First-principles data

compound, symmetry, method, remark, formation energy [eV/atom], expt.
TlRbS, R3m, RPA@r2SCAN, -, -0.87, -
InHfS2, R-3m, RPA@r2SCAN, -, -1.30, -
In4NAs3, Pmm2, HSE06, -, -0.13, -
Ba2Sb, Fm-3m, PET-OMat-S (machine-learned potential), -, -0.85, -
Zr5VAu2, P-4m2, BEEF-vdW, not the ground state, -0.21, -
SrZrGe2O7, C2, PBEsol, -, -2.51, -
PdScMg2, F-43m, r²SCAN, -, -0.41, -
Cd2SiO4, Fddd, LDA, doubtful: it includes the strain energy of another functional's geometry, -2.13, -
InSc2AlSb4, R3m, PBEsol, -, -0.22, -
PtSnS2Se2, C2, PET-OMAD-S (machine-learned potential), -, -0.18, -
TaMgN2, R-3m, BEEF-vdW, -, -1.04, -
Hg3CdSeS2Te, Cm, PET-MAD-S 1.6 (machine-learned potential), -, -0.34, -
Nb2Mg4O9, P63/m, PBEsol, -, -2.75, "Nb2Mg4O9 (P-3c1): formation enthalpy -4424 kJ/mol, or -3.057 eV/atom (powder, DSC heat of reaction of MgO with Nb2O5)"
AlCr2B, P63/mmc, PET-OMat-S (machine-learned potential), -, -0.12, -
Mg2Cs2PSb, P4mm, r²SCAN, -, -0.73, -
Ru7Nb, Cmm2, HSE06, -, -0.11, -
CaPdAgZn, R3m, PET-MAD-S 1.6 (machine-learned potential), -, -0.44, -
TiTaP, Pmmn, vdW-DF-cx, doubtful: it includes the strain energy of another functional's geometry, -0.83, -
Ga2Al3As4Bi, R3m, LDA, doubtful: it includes the strain energy of another functional's geometry, -0.25, -
CuPb2As3, Cc, PET-MAD-S 1.6 (machine-learned potential), -, 0.07, -
Ni2AgMo, I4/mmm, PET-OMat-S (machine-learned potential), -, 0.27, -
AlZr3, P-6m2, PET-OMat-S (machine-learned potential), -, -0.11, -
GaCo2Sc3, P4/mmm, SevenNet-l3i5 (machine-learned potential), -, -0.48, -
Cu8PtNi, P2/m, HSE06, -, -0.04, -
AgTiB, Cmcm, BEEF-vdW, -, -0.45, -
SnZnLi2STe3, Cm, HSE06, doubtful: it includes the strain energy of another functional's geometry, -0.73, -
NaPS2, R3m, PBEsol, -, -0.45, -
InGa3PBi3, Pmm2, AM05, -, 0.03, -
Pt2Rb4S2TeSe, Cm, r²SCAN, -, -1.04, -
alpha-AuTi, -, HSE06, doubtful: it includes the strain energy of another functional's geometry, -0.43, -
La2CCl2, P-3m1, TM, doubtful: it includes the strain energy of another functional's geometry, -1.49, -
Mg3Ir2Rh, P4/mmm, MACE-MPA-0 (machine-learned potential), -, -0.34, -